formula & space group & system & theory & energy of formation [eV/atom] & experimental value \\
\hline
Ta6SnSb & Pm-3 & - & DFT (PBE) & -0.1 & - \\
KLaCu$_2$As$_2$ (potassium lanthanum copper arsenide) & #164 & - & DFT (r2SCAN) & -0.8 & - \\
CsSbF6 & R-3 & - & PBE0 & -2.7 & - \\
B$_2$CuLiSe$_4$ & #7 & - & hybrid DFT (HSE06) & -0.4 & - \\
mullite-type BiMn$_2$O$_5$ & - & - & r2SCAN+U & -1.8 & - \\
TiNiGe (titanium nickel germanide) & #186 & nonmagnetic calculation & DFT (r2SCAN) & -0.7 & - \\
SrCaF$_4$ (strontium calcium fluoride) & #166 & - & vdW-DF3-opt2 & -4.1 & - \\
alpha-MnSe & Fm-3m & - & DFT (PBE) & -0.4 & formation enthalpy = -156 kJ/mol (give or take 0.054, at 298 K, by Knudsen effusion) \\
SrLaVO$_4$ (strontium lanthanum vanadium oxide) & #107 & - & r2SCAN+U & -3.2 & - \\
SrAs (strontium arsenide) & #189 & - & DFT (PBE) & -1.1 & - \\
Mn$_6$CuSb$_6$ (manganese copper antimonide) & #189 & - & DFT (r2SCAN) & -0.2 & - \\
O$_{12}$P$_2$V$_5$ & #2 & - & DFT (r2SCAN) & -2.5 & - \\